First-principles data

Crystal & Symmetry & Case & Method & Remark & Result & experimental value \\
\hline
PbSnO3 & Pm-3m & at 20 GPa & PBE & - & calculated smallest valence-to-conduction band gap at the same k-point 3.048 eV & PbSnO3 (Fd-3m) at ambient pressure: band gap 2.8 eV (powder, UV-vis diffuse reflectance) \\
B82 InNi$_2$ & - & - & rev-vdW-DF2 & doubtful: it includes the strain energy of another functional's geometry & formation enthalpy -0.03 eV/atom & - \\
hexagonal tin rhenium telluride (SnReTe$_4$) & P$\bar{6}$m2 & - & AM05 & - & density of states within about 0.2 eV of the Fermi energy 0.728 states/eV per atom & - \\
half-Heusler BiNiSc & - & - & PBE & - & calculated density 8.455 g/cm3; avg. NN distance r$_{NN}$ 2.712 Å; lattice constant a 6.262 Å; average distance from the Sc site to its 4 nearest neighbors 2.712 Å & a = 6.19 Å (half-Heusler (MgAgAs type), single crystal, X-ray diffraction) \\
tetragonal lead zirconium oxide (PbZrO$_3$) & P4mm & - & PBEsol & - & avg. NN distance r$_{NN}$ 2.125 Å; lattice constant a 4.105 Å; unit-cell edge length c 4.251 Å; average distance from the Zr site to its 5 nearest neighbors 2.057 Å & - \\
tetragonal TiPbO$_3$ & - & +3% (001) biaxial strain, out-of-plane dimension fixed & PBEsol & - & ΔE vs. the undeformed cell 21.47 meV/atom; average in-plane stress (tensile positive) 8.813 GPa & - \\
tetragonal SnMgSeTe & P4/mmm & - & vdW-DF-cx & - & mean atomic volume 27.2 Å3/atom & - \\
Al2B2N3As & Pmm2 & - & PET-OMat-S (machine-learned potential) & without LO-TO splitting & highest-frequency Γ mode without LO–TO splitting 894 cm^-1 & - \\
trigonal Ga$_3$InTe$_2$Se$_2$ & P3m1 & biaxially strained by -2.4% in the (0001) plane & PBE+D4 & - & mean atomic volume 27.2 Å3/atom & - \\
Sr2CoO2I2 & - & sheet & PBE & - & total magnetic moment per atom 0.36 Bohr magnetons per atom & - \\
rhombohedral Al$_4$GaP$_4$As & R3m & pressure: 6 GPa & PBEsol & - & hole effective mass (harmonic mean over directions) 0.338 m0 & - \\
hexagonal barium tin sulfide (BaSnS$_3$) & P6$_3$/mmc & - & PBEsol & - & calculated smallest valence-to-conduction band gap at the same k-point 0.411 eV & - \\
orthorhombic FeSeS & Pmn2$_1$ & - & PBEsol & without LO-TO splitting & highest-frequency Γ mode without LO–TO splitting 413 cm^-1 & - \\
trigonal lithium molybdenum selenide (LiMo$_3$Se$_6$) & P$\bar{3}$m1 & - & GFN1-xTB (tight binding) & doubtful: it relaxed to a cell whose proportions differ from the given one's by over 8% & elastic constant C$_{33}$ 103.6 GPa; elastic constant C$_{44}$ 18.22 GPa; ν$_H$ 0.298 & - \\
Mg3Zn2CdS3Se3 & P31m & -2.4% uniaxial strain along [0001] & PBEsol & - & lattice constant a 7.081 Å; unit-cell edge length c 6.398 Å; calculated density 3.880 g/cm3; avg. NN distance r$_{NN}$ 2.404 Å; min. Se–1NN distance 2.436 Å; first-shell Se bond distance (max.) 2.620 Å & - \\
YGaTl & P-62m & - & SevenNet-l3i5 (machine-learned potential) & - & formation enthalpy -0.41 eV/atom & - \\
monoclinic tin tungsten oxide (SnWO$_5$) & Pm & - & PBE & doubtful & hole effective mass (harmonic mean over directions) 2.181 m0 & - \\
chalcopyrite AlCuSe$_2$ & I$\bar{4}$2d & biaxially strained by +1.5% in the (001) plane & PBEsol & - & lattice strain perpendicular to the (001) planes -1.898 % & - \\
triclinic H$_{12}$CuPbN$_2$O$_6$ & P$\bar{1}$ & - & r2SCAN & - & largest atomic spin magnetic moment 0.654 Bohr magnetons & - \\
monoclinic ZnN$_4$H$_8$Br$_2$ & C2/m & biaxially strained by +1% in the (001) plane & LDA & - & CBM effective mass 0.56 m0 & - \\
triclinic lithium bismuth vanadium oxide (LiBiV$_4$O$_{12}$) & P$\bar{1}$ & pressure: 5 GPa & GLLB-SC & - & calculated smallest valence-to-conduction band gap at the same k-point 2.209 eV & - \\
hexagonal magnesium cobalt germanide (MgCo$_6$Ge$_6$) & P6/mmm & - & PBEsol & - & formation enthalpy -0.18 eV/atom & - \\
Ge2Sb2S5 & Cm & +1.6% uniaxial strain along [001] & r2SCAN & - & unit-cell parameter b 5.472 Å; unit-cell edge length c 8.755 Å & - \\
TaTi3Si3Ge & Pm & - & PET-OMat-S (machine-learned potential) & - & formation enthalpy -0.63 eV/atom & - \\
tetragonal Cu$_2$ClF & P4/mmm & - & r2SCAN & doubtful & avg. NN distance r$_{NN}$ 2.233 Å & - \\
orthorhombic tantalum vanadium sulfide (TaVS$_5$) & Cmmm & - & r2SCAN & - & formation enthalpy -0.52 eV/atom & - \\
monoclinic lutetium aluminum niobium oxide (Lu$_4$AlNbO$_{10}$) & Cc & biaxially strained by +3% in the (001) plane & HSE03 & - & calculated band gap 4.84 eV & - \\
rhombohedral SnMg$_2$GeO$_6$ & R3 & [1$\bar{1}$00], [0001] shear strain component = +2.25% & HSE06@PBE & - & calculated smallest valence-to-conduction band gap at the same k-point 5.263 eV & - \\
monoclinic cesium cobalt zinc oxide (Cs$_2$CoZn$_2$O$_4$) & C2/c & - & r2SCAN & - & largest atomic spin magnetic moment 2.570 Bohr magnetons & - \\
orthorhombic AlGa$_3$B$_2$N$_6$ & Amm2 & - & r2SCAN & - & calculated band gap 1.91 eV & - \\
trigonal MoWS$_2$Se$_2$ & P3m1 & biaxially strained by -1% in the (0001) plane & PBE+D3(BJ) & - & lattice constant a 3.179 Å; unit-cell edge length c 12.44 Å; calculated density 7.657 g/cm3; avg. NN distance r$_{NN}$ 2.441 Å; min. S–1NN distance 2.396 Å; first-shell S bond distance (max.) 2.405 Å & - \\
Al2LuYO6 & P-3m1 & - & MACE-MPA-0 (machine-learned potential) & - & G$_{VRH}$ 84.76 GPa; VRH Young's modulus 218.4 GPa; elastic constant C$_{11}$ 241.6 GPa; elastic constant C$_{12}$ 115.8 GPa; elastic constant C$_{13}$ 142.1 GPa; elastic constant C$_{33}$ 273.9 GPa & - \\